Computed values

## post-perovskite MgGeO3 in Cmcm, In substituting for Ge, 8.33% In
r2SCAN+D3(BJ) results
computed widest gap near the Fermi level: 3.507 eV
computed gap between filled and empty levels: 0.000 eV
measured: undoped MgGeO3 (Pbca): optical gap = 5.68 eV (polycrystal, 295 K, diffuse reflectance)

## Ca2HgBr6 in C2/m, neutral Br vacancy (next to 2 Ca and 1 Hg), 27-atom cell
HSE06+D3(BJ) results
remark: doubtful
computed widest gap near the Fermi level: 1.058 eV
computed gap between filled and empty levels: 0.587 eV
net spin moment of the cell: 1 μB
largest spin moment on one atom: 0.381 μB

## triclinic ordered Zr<sub>0.6</sub>Ti<sub>0.4</sub>S<sub>2</sub> in P-1
HSE06+D3(BJ) results
computed widest gap near the Fermi level: 1.231 eV
computed gap between filled and empty levels: 1.231 eV

## In4AlP3As2 in Imm2, neutral Al-on-P antisite (next to 4 In), 30-atom cell
HSE06 hybrid DFT results
computed widest gap near the Fermi level: 0.682 eV
computed gap between filled and empty levels: 0.000 eV

## triclinic Pb<sub>3</sub>SeTe<sub>2</sub> in P-1
evGW0@PBEsol results
computed widest gap near the Fermi level: 0.677 eV
computed gap between filled and empty levels: 0.677 eV

## orthorhombic ordered Sn<sub>0.125</sub>Si<sub>0.875</sub>C in Fmm2, point defect Ge<sub>Si</sub> (site 1 of 3), substituted fraction x = 1/14
TPSS results
computed widest gap near the Fermi level: 1.204 eV
computed gap between filled and empty levels: 1.204 eV

## orthorhombic LaTa<sub>3</sub>O<sub>9</sub> in Pnma, point defect V<sub>O</sub><sup>0</sup> (site 4 of 6), 52-atom simulation cell
r2SCAN meta-GGA results
computed widest gap near the Fermi level: 2.674 eV
computed gap between filled and empty levels: 0.360 eV
measured: undoped LaTa3O9 (perovskite): band gap = 3.87 eV

## monoclinic Mg<sub>4</sub>CdZnO<sub>6</sub> in C2/m
r2SCAN+D3(BJ) results
computed widest gap near the Fermi level: 3.299 eV
computed gap between filled and empty levels: 3.299 eV

## cubic Mg<sub>2</sub>GeO<sub>4</sub> in Fd-3m
HSE06 hybrid DFT results
computed widest gap near the Fermi level: 5.226 eV
computed gap between filled and empty levels: 5.226 eV
measured: Mg2GeO4 (spinel, Fd-3m): optical gap = 5.1 eV (film, spectroscopic ellipsometry)

## rhombohedral BeHg<sub>6</sub>Te<sub>7</sub> in R3, point defect V<sub>Te</sub><sup>0</sup> (site 1 of 3), 28-atom simulation cell
B3PW91 results
computed widest gap near the Fermi level: 1.601 eV
computed gap between filled and empty levels: 1.601 eV

## V2WMoTe8 in P3m1, Cr substituting for Mo, 1 in 4
HSE06 hybrid DFT results
remark: doubtful
computed widest gap near the Fermi level: 0.333 eV
computed gap between filled and empty levels: 0.333 eV
net spin moment of the cell: 8 μB
largest spin moment on one atom: 2.940 μB

## triclinic KGeTe<sub>3</sub> in P-1, point defect Ba<sub>K</sub>, substituted fraction x = 1/6
HSE06 hybrid DFT results
computed widest gap near the Fermi level: 1.104 eV
computed gap between filled and empty levels: 0.000 eV